First-principles data

vdW-DF2 run on TiTaW₂Mo₄ (No. 123), +0.75% equibiaxial strain in (001) finished: average volume per atom = 17.2 Å³/atom
DFT (PBE) run on lanthanum yttrium oxide (No. 156) finished: average volume per atom = 15.2 Å³/atom
DFT (PBE) run on alpha-iron finished: average volume per atom = 11.4 Å³/atom [experiment: volume = 11.78 Å³/atom (diffraction)]
MACE-MPA-0 (machine-learned potential) run on CoCuSi₂ (No. 31), -1.5% equibiaxial strain in (100) finished: average volume per atom = 12.4 Å³/atom
DFT (PBEsol) run on MnFeNi2 (I-4m2), -0.75% uniaxial strain along [100] (remark: not the ground state; doubtful: the cells may be in different spin or electronic states, so their differences needn't come from the stated change) finished: average volume per atom = 11.2 Å³/atom
MACE-MPA-0 (machine-learned potential) run on Sr₂HfSnO₆ (No. 225), at a pressure of 4 GPa finished: average volume per atom = 13.6 Å³/atom
r2SCAN+rVV10 run on moncheite (platinum ditelluride), uniaxially strained by +1% along [0001] finished: average volume per atom = 25.3 Å³/atom [experiment: unstrained PtTe2 (P-3m1): volume = 24.43 Å³/atom (diffraction)]
PET-MAD-S 1.6 (machine-learned potential) run on B2NP (R3m), +1% biaxial strain in the (0001) plane finished: average volume per atom = 9.0 Å³/atom
r2SCAN meta-GGA run on HfZr₂MoC₂N₂ (No. 8), +2.25% equibiaxial strain in (001) finished: average volume per atom = 12.7 Å³/atom
MACE-MPA-0 (machine-learned potential) run on ordered YIn₀.₅Ga₀.₅O₃ (No. 187), at a pressure of 8 GPa finished: average volume per atom = 13.1 Å³/atom
PET-OMAD-S (machine-learned potential) run on dinickel boride (No. 140), +2% equibiaxial strain in (100) finished: average volume per atom = 8.7 Å³/atom [experiment: unstrained Ni2B (I4/mcm): volume = 8.82 Å³/atom (diffraction)]
DFT (PBE) run on Mg7SiN6 (Ibam), -0.8% biaxial strain in the (001) plane finished: average volume per atom = 11.5 Å³/atom
DFT-LDA run on wurtzite gallium arsenide finished: average volume per atom = 22.5 Å³/atom [experiment: GaAs (F-43m): volume = 22.59 Å³/atom (diffraction)]
SevenNet-l3i5+D3(BJ) (machine-learned potential) run on ScNbCl₈ (No. 3) finished: average volume per atom = 26.6 Å³/atom
PET-OMat-S (machine-learned potential) run on matlockite (PbFCl) (No. 129), at a pressure of 2 GPa finished: average volume per atom = 20.3 Å³/atom [experiment: PbFCl (P4/nmm) at ambient pressure: volume = 20.32 Å³/atom (diffraction)]
r2SCAN meta-GGA run on TaNbW2O8 (Pm) finished: average volume per atom = 11.4 Å³/atom
DFT (PBE) run on MoMnCo21B6 (F-43m) finished: average volume per atom = 9.8 Å³/atom
DFT (PBE) run on wurtzite mercury sulfide (No. 186), uniaxially strained by -2.4% along [112̄0] finished: average volume per atom = 26.8 Å³/atom [experiment: unstrained HgS (F-43m): volume = 25.05 Å³/atom (diffraction)]
DFT (PBEsol) run on vanadium dioxide(R) finished: average volume per atom = 9.7 Å³/atom [experiment: volume = 9.77 Å³/atom (diffraction)]
SCAN run on rock-salt NaCl (Fm-3m) finished: average volume per atom = 21.4 Å³/atom [experiment: volume = 22.43 Å³/atom (298 K, diffraction)]
rigid-ion Morse (force field) run on SnGeO4 (Cmmm), -1.5% uniaxial strain along [010] finished: average volume per atom = 10.5 Å³/atom
GFN1-xTB (tight binding) run on titanium disulfide (No. 164), +0.5% equibiaxial strain in (0001) (remark: doubtful: it relaxed to a cell whose proportions differ from the given one's by over 8%) finished: average volume per atom = 17.4 Å³/atom [experiment: unstrained TiS2 (P-3m1): volume = 18.96 Å³/atom (diffraction)]
SevenNet-0 (machine-learned potential) run on hexagonal tungsten mononitride (No. 187), uniaxially strained by -0.8% along [11̄00] finished: average volume per atom = 10.4 Å³/atom [experiment: unstrained WN (P-6m2): volume = 10.23 Å³/atom (diffraction)]
PBE+U run on MgMnSi₂O₆ (No. 15) finished: average volume per atom = 11.8 Å³/atom